Computed values

With MACE-MPA-0 (machine-learned potential), we obtain for NiAs-type ZrTe an enthalpy of formation of -0.87 eV atom⁻¹. With DFT (PBE), we obtain for K2OsCl5Br (I4mm, no. 107) ((001) biaxial strain, ε = +3%) a magnetic moment of 0.22 Bohr magnetons per atom. Calculations on HfTiCo3GeSi3 (Pm, no. 6) (+6.75% shear deformation between [010] and [001]) with MACE-MPA-0 (machine-learned potential) (remark: doubtful: it relaxed to a cell whose proportions differ from the given one's by over 8%) yield an energy relative to the unstrained structure of 13.03 meV/atom and a shear stress of 4.479 GPa. With DFT (PBEsol), we obtain for Sn2CGe (P-4m2, no. 115) an average volume per atom of 21.5 Å³ per atom. With PET-MAD-S 1.6 (machine-learned potential), we obtain for CGeSi4 (P3m1, no. 156) an enthalpy of formation of 0.34 eV atom⁻¹. Calculations on Ga2AlAs2Sb (I-4m2, no. 119) ((001) biaxial strain, ε = -0.5%) with PET-MAD-S 1.6 (machine-learned potential) yield an energy relative to the unstrained structure of 0.388 meV/atom and a half-trace of the in-plane stress tensor (compression negative) of -0.505 GPa. With PBE+U, we obtain for VTaO4 (Cmmm) a highest spin moment of any atom of 1.877 μB. Calculations on WMoTeSe3 (P1, no. 1) (ε_[001] = +2%, uniaxial) with r2SCAN+rVV10 yield an average volume per atom of 22.2 Å³ per atom. With optB88-vdW, we obtain for TiSi2O6 (C222, no. 21) (remark: doubtful) a hole conductivity effective mass (directional harmonic mean) of 2.011 m_0. With HSE06@PBE, we obtain for In6TeSSe4 (Cm, no. 8) ((001) biaxial strain, ε = -3.6%) a calculated direct band gap of 1.895 eV. Calculations on Si3CO8 (Cmmm) with SevenNet-l3i5 (machine-learned potential) (remark: doubtful: it relaxed to a cell whose proportions differ from the given one's by over 8%; without LO-TO splitting) yield a highest phonon wavenumber at q = 0 (without LO–TO splitting) of 998 cm^-1. Calculations on tetragonal WSi2 (ε_[001] = -3.6%, uniaxial) with PET-MAD-S 1.6 (machine-learned potential) (remark: without LO-TO splitting) yield a highest phonon wavenumber at q = 0 (without LO–TO splitting) of 496 cm^-1. As measured, WSi2 (I4/mmm) has a highest zone-centre phonon of 450 cm⁻¹ (film, Raman scattering). With PW91, we obtain for Cd3Y2Pb3 (P-6m2, no. 187) an enthalpy of formation of -0.09 eV atom⁻¹. With WC, we obtain for Pb5S4Se (I4/mmm, no. 139) (remark: doubtful: the gap is so narrow that the bands may be crossed or inverted) a calculated direct band gap of 0.053 eV. With DFT (PBEsol), we obtain for Cd2WMoO8 (P2, no. 3) (ε_[001] = +2.4%, uniaxial) (remark: doubtful: the k-points may have missed a band edge, or a crossing of bands) an electron effective mass of 1.63 m_0. Calculations on Nb2O5 (Pbam, no. 55) ((001) biaxial strain, ε∥ = +1.5%, ε⊥ = 0) with DFT (PBE) yield a mean distance to the closest neighbouring atom of 1.856 Å, a shortest Nb–neighbor distance in the first coordination shell of 1.801 Å and a maximum distance from Nb to its first-shell neighbors of 2.132 Å. Calculations on L10 TiGa (uniaxial ε_[001] = +2.4%, ε⊥ = 0) with DFT (PBE) (remark: without LO-TO splitting) yield a highest phonon wavenumber at q = 0 (without LO–TO splitting) of 242 cm^-1. Calculations on LiNO3 (R3m, no. 160) with rVV10 yield an average volume per atom of 10.9 Å³ per atom. With DFT-LDA, we obtain for Hf2RuNiSi2 (R-3m, no. 166) a unit-cell edge length a of 3.925 Å, a cell length c of 22.39 Å, a crystal density of 9.554 g/cm³, a mean distance to the closest neighbouring atom of 2.483 Å, a shortest Ni–neighbor distance in the first coordination shell of 2.413 Å and a maximum distance from Ni to its first-shell neighbors of 2.556 Å. With revPBE+SOC, we obtain for bcc In (ε_[111] = +2%, uniaxial) an electronic density of states near the Fermi level (within about 0.2 eV) of 0.470 states/eV per atom and a Fermi-surface average of vF of 14.45 10⁵ m/s. Calculations on MgZrBi2 (R-3m, no. 166) with DFT-LDA yield an electronic density of states near the Fermi level (within about 0.2 eV) of 0.440 states/eV per atom and a Fermi-surface average of vF of 4.809 10⁵ m/s. Calculations on Cd3ZnS4 (P-43m, no. 215) (at 3 GPa) with DFT-LDA yield a unit-cell edge length a of 5.582 Å, a crystal density of 5.068 g/cm³, a mean distance to the closest neighbouring atom of 2.352 Å, a shortest S–neighbor distance in the first coordination shell of 2.284 Å, a maximum distance from S to its first-shell neighbors of 2.465 Å and a volume change of -3.727 %. Calculations on MnPtAs (F-43m, no. 216) (AFM, alternating (111) planes) with DFT (PBEsol) yield a crystal density of 10.31 g/cm³ and a mean distance to the closest neighbouring atom of 2.564 Å. With rev-vdW-DF2, we obtain for NbWTe4 (P-6m2, no. 187) a unit-cell edge length a of 3.601 Å, a cell length c of 13.89 Å, a crystal density of 8.381 g/cm³, a mean distance to the closest neighbouring atom of 2.770 Å, a shortest Te–neighbor distance in the first coordination shell of 2.748 Å and a maximum distance from Te to its first-shell neighbors of 2.793 Å. Calculations on ZnTiO3 (R-3c) with SevenNet-0 (machine-learned potential) yield an enthalpy of formation of -2.36 eV atom⁻¹. In the lab, ZnTiO3 (R-3) shows a formation enthalpy of -309.1 kcal/mol (298 K). Calculations on InGaAl8P10 (Cm, no. 8) with PET-MAD-S 1.6 (machine-learned potential) yield an incompressibility of 78 GPa. Calculations on TiSi2C2Sn (P3m1, no. 156) with rev-vdW-DF2 yield a magnetic moment of 0.04 Bohr magnetons per atom. Calculations on a two-dimensional crystal of WS2 (both in-plane lattice constants changed by +0.75%) with DFT (PBEsol) yield a valence band maximum below the vacuum level of 5.78 eV. Calculations on AgRh3Fe2O8 (R3m, no. 160) with DFT (r2SCAN) yield a highest spin moment of any atom of 3.980 μB. With DFT (PBE), we obtain for HfZrTi2Si8 (Cm, no. 8) (at 6 GPa) a unit-cell edge length a of 7.149 Å, a lattice parameter b of 7.166 Å, a cell length c of 7.173 Å, a crystal density of 5.507 g/cm³, a mean distance to the closest neighbouring atom of 2.510 Å and a shortest Zr–neighbor distance in the first coordination shell of 2.649 Å. With PET-OMat-S (machine-learned potential), we obtain for HgZnAl6 (P4/mmm) (+1.2% biaxial strain in the (110) plane) an average volume per atom of 17.6 Å³ per atom. Calculations on Ni2MgSn (Fm-3m) with PET-OMat-S (machine-learned potential) yield an enthalpy of formation of -0.27 eV atom⁻¹.